compound; symmetry; system; functional; remark; result; expt.
CdHfO3; R-3; -; HSE06; -; calculated smallest valence-to-conduction band gap at the same k-point 4.722 eV; -
Ba2CaNbO6; C2/m; -; HISS; -; calculated band gap 0.0 eV; -
Na2ScCl5; P4/mmm; -; PET-OMat-S (machine-learned potential); -; lowest zone-center optical phonon frequency (negative if imaginary) -108.4 cm^-1; -
Sn3GeSi6; R3m; shear strain of +1.12% between the [0001] and [11-20] directions; PET-MAD-S 1.6+D3(BJ) (machine-learned potential); without LO-TO splitting; ω_max(Γ) 469 cm^-1; -
Zn3MoN4; I-42m; -; HISS; -; V/N 12 Å³ per atom; Zn3MoN4 (Pmn21): volume 12.33 Å³/atom (295 K, diffraction)
HgCd2S2Se; R3m; in the unit cell of HgMg2S2Se; PBEsol; without LO-TO splitting; ω_max(Γ) 302 cm^-1; -
ScCdSn; Cmcm; -; PET-MAD-S 1.6 (machine-learned potential); -; V/N 22 Å³ per atom; -
Ti3VGa2N2; P3m1; -; rev-vdW-DF2; -; electronic density of states near the Fermi level (within about 0.2 eV) 0.513 states/eV per atom; -